## Au-Ag compound Au6Ag (space group P4/mmm, No. 123)
DFT-PBEsol results
electrical resistivity at 300 K: 5.2 μΩ·cm

## BaSrGa2Al2 (space group P4mm)
DFT-r2SCAN results
mean atomic volume: 26.5 Å3/atom

## rock-salt SrO (space group Fm-3m), +2.4% shear strain between [001] and [110]
sX-LDA results
calculated min. direct gap: 4.469 eV
strain-induced change in total energy: 2.091 meV/atom
shearing stress (τ): 1.436 GPa
observed: SrO (Fm-3m): smallest direct gap = 5.79 eV (at X, at an unstated temperature, by optical measurements, on a single crystal)

## cobalt boride CoB (space group P-6m2, No. 187)
SCAN results
mean atomic volume: 8.1 Å3/atom
observed: CoB (Pnma): volume = 7.86 Å³/atom (diffraction)

## gallium scandium indium nitride GaSc2In2N5 (space group C2/m, No. 12)
DFT-PBEsol results
Debye temperature from elastic wave velocities: 614.1 K

## yttrium aluminum silicide Y2AlSi2 (space group Immm, No. 71)
AM05 results
calculated bandgap: 0.00 eV

## Mg-Rh-Pd-In compound Mg3Rh2PdIn3 (space group P-62m, No. 189)
MS2 results
calculated bandgap: 0.00 eV

## silver cobalt palladium arsenide AgCoPd2As2 (space group P-4m2, No. 115)
AM05 results
DOS near EF (about ±0.2 eV): 0.654 states/eV per atom
spin polarization P close to the Fermi level: 1.13 %
largest local magnetic moment (spin contribution): 1.095 μB

## Cd2AsBr (space group I-42d)
DFT-HSE06 results
wavenumber of the lowest-lying optical phonon at the Brillouin zone centre (negative if imaginary): 27.61 cm^-1

## Al2AsSb (space group Pmn21)
TASK results
effective mass of electrons: 0.33 mₑ

## PbRuTeO6 (space group P312, No. 149), under 2.5 GPa
DFT-HSE06 results
remark: without LO-TO splitting
highest Γ-point phonon frequency: 688 cm^-1

## sodium lead iodide Na2PbI4 (space group Cmmm, No. 65), biaxially strained by +2.4% in the (001) plane, cell otherwise fixed
DFT (LDA) results
strain-induced change in total energy: 4.004 meV/atom
average in-plane stress (σxx + σyy)/2 (tensile > 0): 0.715 GPa

## InGa4AsSb4 (space group R3m)
DFT-r2SCAN results
remark: metallic, and in good metals electrons carry most of the heat; the lattice part leaves out scattering by electrons, so may be too high
wavenumber of the lowest-lying optical phonon at the Brillouin zone centre (negative if imaginary): 30.80 cm^-1
directionally averaged lattice thermal conductivity κL at 300 K: 11.47 W/(m K)
lattice thermal conductivity κ⊥ (normal to c) at 300 K: 13.10 W/(m K)
isotopically pure lattice thermal conductivity κ_pure at 300 K, averaged over x, y and z: 11.62 W/(m K)

## InNbO4 (space group Cmcm)
DFT-r2SCAN results
total (electronic + ionic) dielectric constant: 8.3

## InAsS4 (space group I-4, No. 82)
PET-OMAD-S+D3(BJ) (machine-learned potential) results
remark: doubtful: it relaxed to a cell whose proportions differ from the given one's by over 8%
mean atomic volume: 23.1 Å3/atom

## ordered Cd0.6Hg0.4Se (space group I-4m2, No. 119), uniaxially strained by -2% along [100]
DFT-HSE06 results
calculated bandgap: 0.65 eV